At the rev-vdW-DF2 level, InB2N3 (P63/mcm) shows a lowest Γ-point phonon frequency excluding acoustic modes (imaginary reported as negative) of -28.30 cm^-1.

At the DFT (r2SCAN) level, PtCu4 (R-3m) shows an enthalpy of formation of -0.05 eV/atom.

According to DFT-PBEsol, Sc3InAl2N6 (C2) has a CBM effective mass of 0.45 m_0.

At the SevenNet-l3i5 (machine-learned potential) level, tetragonal CaLaAlO4 (I4mm, No. 107) shows a bulk elastic modulus of 154 GPa.

At the DFT (r2SCAN) level, a sheet of SnPtSe4 (+3% biaxial strain in its plane) shows an ionization potential of 6.03 eV.

According to DFT-PBEsol, hexagonal zinc telluride (P6422, No. 181) (biaxially strained by +2.25% in the (0001) plane, cell otherwise fixed) has a mean nearest-neighbour distance of 2.702 Å, a minimum first-shell distance around Te of 2.702 Å and a maximum first-shell Te–neighbour separation r_max of 2.702 Å.

As measured, In5P3As2 (alloy, F-43m) has a band gap of 0.93 eV (film, 4 K, photoluminescence). At the PBE+D3(BJ) level, rhombohedral In5P3As2 (R3m, No. 160) (remark: doubtful: the gap is so narrow that the bands may be crossed or inverted) shows a computed direct gap Eg,dir of 0.134 eV.

At the DFT-PBEsol level, KHClF (Ima2) shows a computed E_gap of 5.18 eV.

At the MACE-MPA-0 (machine-learned potential) level, orthorhombic Hf3ZrO8 (Pmm2, No. 25) shows a cell volume per atom of 11.4 Å³/atom.

At the revTPSS level, tetragonal InBiOTe (P4/nmm, No. 129) (remark: doubtful: it includes the strain energy of another functional's geometry) shows an enthalpy of formation of -0.56 eV/atom.

At the hybrid DFT (HSE06) level, a sheet of BiSb3Te6 shows a computed direct gap Eg,dir of 1.239 eV.

As measured, unstrained MgSe (zinc blende, F-43m) has a band gap of 4.05 eV (300 K). According to PBE0@PBE, hexagonal magnesium selenide (P63mc, No. 186) (in the MgS lattice) has a computed E_gap of 4.89 eV.

According to DFT (LDA), orthorhombic CFTS (Fmm2, No. 42) (biaxially strained by +4.5% in the (100) plane, cell otherwise fixed) has a net magnetic moment μ of 0.00 μB/atom.

In the lab, ZrO2 (monoclinic, P21/c) shows a formation enthalpy of -1100.6 kJ/mol (298 K). At the DFT-PBE level, rutile-type zirconia (remark: doubtful: it includes the strain energy of another functional's geometry) shows an enthalpy of formation of -3.37 eV/atom.

According to CHGNet 0.3.0 (machine-learned potential), copper (+1.6% axial strain in the [111] direction) has an E_strained − E_unstrained of 1.391 meV atom⁻¹ and an applied uniaxial stress (σ > 0 for tension) of 2.302 GPa.

According to PET-OMat-S (machine-learned potential), rhombohedral Zn3InAlO6 (R3m, No. 160) (-2% isotropic strain within the (0001) plane) has a cell volume per atom of 11.6 Å³/atom.

At the MACE-MPA-0 (machine-learned potential) level, orthorhombic Mn2Fe3Co3 (Pmm2, No. 25) shows an enthalpy of formation of 0.04 eV/atom.

At the SCAN level, tetragonal HfZr2TiO8 (P-42m, No. 111) (remark: doubtful) shows a directionally averaged hole effective mass (harmonic mean) of 2.442 m_0.

Experimentally, MoN (phase not stated) has a formation enthalpy of -70 kJ/mol. At the PBE+D3(BJ) level, WC-type MoN (P-6m2) shows an enthalpy of formation of -0.43 eV/atom.

According to PBE+D3, monoclinic Pb2Si2CGe3 (Pm, No. 6) (in the Sn2Si2CGe3 lattice) has a density of electronic states g(E) within roughly 0.2 eV on either side of the Fermi level of 0.100 states/eV per atom.

According to DFT-PBE, orthorhombic CoNiGeSi (Pmc21, No. 26) (under +5.4% shear between [001] and [100]) has a computed E_gap of 0.00 eV.

According to PBEsol+D3(BJ), B1 cesium bromide (biaxially strained by -4.5% in the (001) plane, cell otherwise fixed) has a lowest Γ-point phonon frequency excluding acoustic modes (imaginary reported as negative) of 80.15 cm^-1.

According to SevenNet-0 (machine-learned potential), HfTi3O8 (P-4m2) has an enthalpy of formation of -3.08 eV/atom.

At the DFT-PBEsol level, orthorhombic YInAlN3 (Imm2, No. 44) (at 4 gigapascals) shows a computed E_gap of 1.52 eV.

According to DFT (LDA), a sheet of CoNiBr4 (+0.75% biaxial strain in its plane) has an E_vac − EF of 5.76 eV.

According to DFT-PBEsol, trigonal CdZnO2 (P3m1, No. 156) (+1.2% isotropic strain within the (0001) plane) has a cell volume per atom of 14.0 Å³/atom.

According to DFT (LDA), rhombohedral Na2TaNbO6 (R3, No. 146) has a CBM effective mass of 0.72 m_0.

At the PBE+D3(BJ) level, monoclinic TiPtTe4 (P2/m, No. 10) (at 6 gigapascals) shows a net magnetic moment μ of 0.01 μB/atom.

At the DFT-PBEsol level, Ga3Al3N3As2P (P31m) (-1.2% biaxial strain in the (0001) plane) shows an out-of-plane strain ε⊥ for the (0001) orientation of 0.609 %.

At the PET-OMAD-S+D3(BJ) (machine-learned potential) level, YLuV2O8 (I-4m2) (+1% biaxial strain in the (001) plane) shows an E_strained − E_unstrained of 1.815 meV atom⁻¹ and an average in-plane stress (tensile positive) of 2.279 GPa.

According to DFT-PBEsol, tetragonal Sr2ZrRuO6 (I4/m, No. 87) (+1.2% axial strain in the [100] direction) has a net magnetic moment μ of 0.20 μB/atom.

At the rSCAN level, monoclinic YScIn2N4 (C2, No. 5) (remark: doubtful: it includes the strain energy of another functional's geometry) shows an enthalpy of formation of -0.99 eV/atom.